Calculated properties

TiSi2O6 in P-1, no. 2 was studied in r²SCAN, where its G equals 30 GPa and its elastic modulus (E) equals 76 GPa.

Within r²SCAN, NaLa3CdO6 in R-3c is found to have a G of 46 GPa and an elastic modulus (E) of 121 GPa.

Ti2MoReRh2C3 in R3m, no. 160 was studied in r²SCAN, where its G equals 147 GPa and its elastic modulus (E) equals 376 GPa.

Within r²SCAN, ZnScZr2N2 in P63/mmc, no. 194 is found to have a G of 97 GPa and an elastic modulus (E) of 240 GPa.

HoScRe3Os in P63mc was studied in r²SCAN, where its G equals 63 GPa and its elastic modulus (E) equals 174 GPa.

BeGa2O4 in R-3, no. 148 was studied in r²SCAN, where its G equals 58 GPa and its elastic modulus (E) equals 155 GPa.

As measured, Zr3N4 (Pnma) has a Young's modulus of 171.5 GPa (film, mean of five paired hardness and modulus readings). Within r²SCAN, Zr3N4 in Cmmm, no. 65 is found to have a G of 133 GPa and an elastic modulus (E) of 325 GPa.

Within GGA-PBEsol, Re3TcC2 in Pmn21, no. 31 is found to have a G of 270 GPa and an elastic modulus (E) of 665 GPa.

ScRhO3 in Ibca, no. 73 was studied in r²SCAN, where its G equals 66 GPa and its elastic modulus (E) equals 179 GPa.

Within r²SCAN, Li5CuSi3O9 in P21, no. 4 is found to have a G of 49 GPa and an elastic modulus (E) of 120 GPa.

Pt3Te7 in P-3, no. 147 was studied in r2SCAN+rVV10, where its G equals 31 GPa and its elastic modulus (E) equals 79 GPa.

Within r2SCAN+rVV10, Rb10K9In(N3)20 in P1, no. 1 is found to have a G of 12 GPa and an elastic modulus (E) of 32 GPa.

Within r2SCAN+rVV10, WTeSe in Pnnm is found to have a G of 33 GPa and an elastic modulus (E) of 79 GPa.

Tl4Y7UCl28 in P1, no. 1 was studied in r2SCAN+rVV10, where its G equals 8 GPa and its elastic modulus (E) equals 23 GPa.

Within GGA-PBEsol, NaYZr2N4 in R-3m, no. 166 is found to have a G of 87 GPa and an elastic modulus (E) of 216 GPa.

SrZn3O4 in Cmc21 was studied in r2SCAN+rVV10, where its G equals 39 GPa and its elastic modulus (E) equals 107 GPa.

Cs2Li7Sb3 in R3m, no. 160 was studied in r2SCAN+rVV10, where its G equals 11 GPa and its elastic modulus (E) equals 25 GPa.

Within r²SCAN, CoRhGa2 in Fm-3m (no spin) is found to have a G of 74.3 GPa and an elastic modulus (E) of 199 GPa.

LiNiAl2 in P4/mmm, no. 123 was studied in r²SCAN, where its G equals 67 GPa and its elastic modulus (E) equals 159 GPa.

MgIn8 in Immm, no. 71 was studied in r2SCAN+rVV10, where its G equals 5 GPa and its elastic modulus (E) equals 14 GPa.

Within r²SCAN, ZnBe2S3 in P61 is found to have a G of 54 GPa and an elastic modulus (E) of 136 GPa.

Ta8N9 in P63/mcm, no. 193 was studied in r²SCAN, where its G equals 208 GPa and its elastic modulus (E) equals 515 GPa.

Ca2Ru2Al2B in I4/mmm was studied in r²SCAN, where its G equals 56 GPa and its elastic modulus (E) equals 135 GPa.

Within r2SCAN+rVV10, RbGaGe4Se10 in P-1 is found to have a G of 6 GPa and an elastic modulus (E) of 16 GPa.

Within r²SCAN, BeGa2SnAs4 in Pmn21 is found to have a G of 47 GPa and an elastic modulus (E) of 115 GPa.

Cr2ZrTe4 in P21/m, no. 11 was studied in r2SCAN+rVV10, where its G equals 31 GPa and its elastic modulus (E) equals 77 GPa.

Within r²SCAN, type-I clathrate Ba4Zn3Si20 is found to have a G of 59 GPa and an elastic modulus (E) of 141 GPa.

Within r²SCAN, TiNi14Al in P4/mmm, no. 123 is found to have a G of 100 GPa and an elastic modulus (E) of 259 GPa.

ZrTa3N6 in P21/m, no. 11 was studied in r²SCAN, where its G equals 150 GPa and its elastic modulus (E) equals 386 GPa.

Within r²SCAN, GdPaHf6O16 in P1 is found to have a G of 90 GPa and an elastic modulus (E) of 228 GPa.

RhTaO4 in Cmm2 was studied in r²SCAN, where its G equals 92 GPa and its elastic modulus (E) equals 246 GPa.

Within r²SCAN, Mg2Cu in P6222, no. 180 is found to have a G of 31 GPa and an elastic modulus (E) of 80 GPa.